First-principles data

r²SCAN run on LiFeP (P4/nmm), no spin finished: formation energy per atom = -0.54 eV atom⁻¹
HSE06 run on CsS4 (Pbcm, #57) finished: theoretical minimum direct energy gap = 2.20 eV, theoretical band gap including spin-orbit coupling = 2.17 eV
r²SCAN run on Ta5Mo11 (Pm, #6) finished: magnetization M = 0.00 μB/atom
r²SCAN run on ScNi4Au (F-43m) finished: exothermicity of reaction with solid S = 2.481 eV per S atom, first-stage gravimetric S uptake capacity = 4.0 %
r²SCAN run on CaZnSn (P63/mmc, #194) finished: formation energy per atom = -0.57 eV atom⁻¹
r²SCAN run on Fe2Co3 (I4/mmm, #139) finished: max. atomic moment = 3.03 Bohr magnetons, spontaneous magnetization = 2.34 T, unsigned degree of spin polarisation at EF = 38 %, energy change from FM to the most stable non-FM ordering = 137 meV per magnetic atom
HSE06 run on Mg2ZnTe3 (Cc, #9) finished: theoretical minimum direct energy gap = 2.92 eV, theoretical band gap including spin-orbit coupling = 2.63 eV
r²SCAN run on TiPN3 (C2/c, #15) finished: volume = 9.8 Å^3/atom
r²SCAN run on ScMoSi (P-62m, #189) finished: volume = 16.8 Å^3/atom
r2SCAN+rVV10 run on InMo3Te3 (P63/m, #176) finished: formation energy per atom = -0.28 eV atom⁻¹
r2SCAN+rVV10 run on chalcopyrite CdSnP2 (I-42d, #122) finished: mass density = 4.82 g/cm^3, energy relative to the most stable decomposition products = -31 meV per atom, E_coh per atom = 3.14 eV atom⁻¹ [expt.: density 4.86 g/cm³ (chalcopyrite, from lattice constants)]
r²SCAN run on Pd4Au4Cd (I4/mmm, #139) finished: mass density = 14.87 g/cm^3, energy relative to the most stable decomposition products = 12 meV per atom, E_coh per atom = 3.67 eV atom⁻¹, DOS at EF = 0.31 per eV per atom
r²SCAN run on Mn2AlCr3S8 (R-3m) finished: volume = 18.5 Å^3/atom
r2SCANh run on NaCl-type SrO finished: volume = 17.1 Å^3/atom [expt.: volume 14.99 Å³/atom (diffraction)]
PBEsol run on Sc3P2 (Pnma, #62) finished: volume = 18.4 Å^3/atom
r²SCAN run on Li2PdCl4 (Cmce, #64) finished: mass density = 3.15 g/cm^3, energy relative to the most stable decomposition products = 13 meV per atom, E_coh per atom = 3.24 eV atom⁻¹
r²SCAN run on rhombohedral GeTe finished: modulus of rigidity (G) = 24 GPa, Young's modulus = 57 GPa [expt.: shear modulus 23.4 GPa (ultrasonic pulse-echo time of flight), Young's modulus 50.9 GPa (resonant ultrasound spectroscopy at room temperature)]
r²SCAN run on cristobalite-like BPO4(100) finished: surface energy σ = 0.81 J m-2
r²SCAN run on CaMn6GaGe5 (P-6m2, #187) finished: K0 = 67 GPa
r2SCAN+rVV10 run on CuNbF6 (P42/mcm), (102) surface finished: surface energy σ = 0.24 J m-2
r2SCAN+D4 run on β-P4S5 finished: magnetization M = 0.00 μB/atom
r²SCAN run on W2Al (I4/mmm) finished: magnetization M = 0.00 μB/atom
HSE06 run on BeCdSi2P4 (I-4, #82) finished: theoretical Eg = 2.06 eV
r²SCAN run on BaSc2O4 (C2/c, #15) finished: formation energy per atom = -3.60 eV atom⁻¹